Calculated properties

According to PBEsol, vanadium at the Ti position (site 1 of 2) in HfO8Ti3 (space group C222, #21) (1 out of 9) has a unit-cell edge length a of 5.393 angstrom, a b of 9.834 angstrom, a cell length c of 5.401 angstrom, an average nearest-neighbor distance at the 6-coordinate dopant site of 1.940 angstrom and a ΔV_atom/V_atom of -0.266 %.

According to PBE+D3(BJ), Cl at the S position (site 1 of 2) in ReSSe (space group P-1, #2) (25% Cl doping) has a unit-cell edge length a of 6.509 angstrom, a b of 6.595 angstrom, a cell length c of 6.985 angstrom, an average nearest-neighbor distance at the 3-coordinate dopant site of 2.615 angstrom and a ΔV_atom/V_atom of 1.950 %.

At the PBEsol level, As at the Si position (site 3 of 4) in GeSi7Ti8 (space group C2/m, #12) (1 out of 14) shows a unit-cell edge length a of 8.647 angstrom, a b of 7.192 angstrom, a cell length c of 8.384 angstrom, an average nearest-neighbor distance at the 12-coordinate dopant site of 2.799 angstrom and a ΔV_atom/V_atom of 1.757 %.

At the PBE level, Ge at the Si position in O2Si (space group P6_322, #182) (1 out of 12) shows a unit-cell edge length a of 5.112 angstrom, a cell length c of 8.679 angstrom, an average nearest-neighbor distance at the 4-coordinate dopant site of 1.742 angstrom and a ΔV_atom/V_atom of 0.641 %.

According to PBE, a (001) slab of In (approximately 13 Å thick) has a unit-cell edge length a of 3.815 angstrom, a mean NN distance of 3.284 angstrom and a vertical height h between the lowest and highest atoms of 11.31 angstrom.

At the PBEsol level, cubic BAs (space group F-43m) shows a unit-cell edge length a of 4.780 angstrom, a D_calc of 5.212 g/cm3, a mean NN distance of 2.070 angstrom and a mean bond length at the As site for 4-fold coordination of 2.070 angstrom. When it is measured, a = 4.779 Å (powder, 300 K, X-ray diffraction) and the density is 5.22 g/cm³.

At the PBE level, Au substituting for Li in LiMg2Pt (space group R-3m) (under +2% of biaxial strain in the (111) plane, 1 in 8) shows a unit-cell edge length a of 4.633 angstrom, a cell length c of 11.04 angstrom, an average nearest-neighbor distance at the 8-coordinate dopant site of 2.797 angstrom and a ΔV_atom/V_atom of 0.119 %.

At the PBEsol level, Sb substituting for Si (site 1 of 5) in SnSi5Ge5C (space group Pm) (1 in 10) shows a unit-cell edge length a of 6.681 angstrom, a b of 3.946 angstrom, a cell length c of 9.502 angstrom, an average nearest-neighbor distance at the 4-coordinate dopant site of 2.620 angstrom and a ΔV_atom/V_atom of 3.356 %.

According to PBE, Pb at the In position in wurtzite InSb (12.5% Pb doping) has a unit-cell edge length a of 4.726 angstrom, a cell length c of 7.723 angstrom, an average nearest-neighbor distance at the 4-coordinate dopant site of 3.014 angstrom and a ΔV_atom/V_atom of 2.304 %.

At the r2SCAN level, In at the Si position (next to 4 Si) in Si7Sn (space group P-43m, #215) (1 out of 28) shows a unit-cell edge length a of 5.611 angstrom, an average nearest-neighbor distance at the 4-coordinate dopant site of 2.565 angstrom and a ΔV_atom/V_atom of 1.784 %.

At the PBE level, Na2MgPb (space group P63/mmc) shows a unit-cell edge length a of 5.157 angstrom, a cell length c of 10.24 angstrom, a D_calc of 3.908 g/cm3, a mean NN distance of 3.176 angstrom and a mean bond length at the Mg site for 3-fold coordination of 2.978 angstrom. In the lab, it shows a = 5.11 Å (single crystal, 293 K, single-crystal X-ray diffraction).

According to PBE+D3(BJ), PbZrS2F2 (space group P4mm) has a unit-cell edge length a of 3.693 angstrom, a cell length c of 7.428 angstrom, a D_calc of 6.567 g/cm3, a mean NN distance of 2.467 angstrom and an average spacing between neighboring layers of 7.428 angstrom.

At the PBE level, S at the Sb position in GaSb (1 out of 16) shows a unit-cell edge length a of 6.200 angstrom, an average nearest-neighbor distance at the 4-coordinate dopant site of 2.564 angstrom and a ΔV_atom/V_atom of -0.986 %.

According to PBE, AlCoRuTa (space group P4mm, #99) has a unit-cell edge length a of 3.107 angstrom, a cell length c of 5.843 angstrom, a D_calc of 10.83 g/cm3, a mean NN distance of 2.619 angstrom and a minimum nearest-neighbour distance of 2.608 angstrom.

According to PBEsol, Ga at the Al position in Al12Nb (space group Im-3, #204) (1 out of 24) has a unit-cell edge length a of 7.616 angstrom, an average nearest-neighbor distance at the 11-coordinate dopant site of 2.855 angstrom and a ΔV_atom/V_atom of -0.063 %.

At the r2SCAN level, AlO6Y3 (space group R3, #146) shows a unit-cell edge length a of 5.540 angstrom, a cell length c of 14.23 angstrom, a D_calc of 5.133 g/cm3, a mean NN distance of 2.033 angstrom and a mean bond length at the Y site for 6-fold coordination of 2.289 angstrom.

According to rev-vdW-DF2, Ge3Se4Sn (space group Pm, #6) has a unit-cell edge length a of 4.416 angstrom, a b of 3.963 angstrom and a cell length c of 11.21 angstrom.

According to PBE+D3(BJ), As at the Se position (site 2 of 2) in Ga3InS2Se2 (space group P3m1, #156) (1 out of 8) has a unit-cell edge length a of 3.775 angstrom, a cell length c of 15.59 angstrom, an average nearest-neighbor distance at the 3-coordinate dopant site of 2.406 angstrom and a ΔV_atom/V_atom of -0.552 %.

At the PBEsol level, Ni at the Pt position in tetragonal Pt2Si (1 out of 16) shows a unit-cell edge length a of 3.917 angstrom, a cell length c of 5.912 angstrom, an average nearest-neighbor distance at the 10-coordinate dopant site of 2.645 angstrom and a ΔV_atom/V_atom of -1.162 %.

At the PBEsol level, GeO4Si (space group C222_1, #20) shows a unit-cell edge length a of 7.076 angstrom, a b of 7.080 angstrom, a cell length c of 7.014 angstrom, a D_calc of 3.114 g/cm3, a mean NN distance of 1.649 angstrom and a minimum nearest-neighbour distance of 1.630 angstrom.

At the r²SCAN+D3(BJ) level, Sb at the S position (site 1 of 4) in AlS (space group P6_3mc, #186) (1 out of 24) shows a unit-cell edge length a of 3.589 angstrom, a cell length c of 31.57 angstrom, an average nearest-neighbor distance at the 3-coordinate dopant site of 2.572 angstrom and a ΔV_atom/V_atom of 1.298 %.

According to r2SCAN, NbO4Ru (space group Cmmm, #65) has a unit-cell edge length a of 6.507 angstrom, a b of 6.606 angstrom and a cell length c of 3.126 angstrom.

According to PBEsol, Ge3Ti5 (space group P6_3/mcm, #193) has a unit-cell edge length a of 7.498 angstrom and a cell length c of 5.150 angstrom. As measured, it has a = 7.56, c = 5.23 Å (D8_8).

According to PBE, PdSe2 (space group Pa-3, #205) has a unit-cell edge length a of 6.269 angstrom, a D_calc of 7.129 g/cm3, a mean NN distance of 2.500 angstrom and a minimum nearest-neighbour distance of 2.436 angstrom. In the lab, PdSe2 (distorted pyrite-type orthorhombic, Pbca) shows a density of 6.77 g/cm³.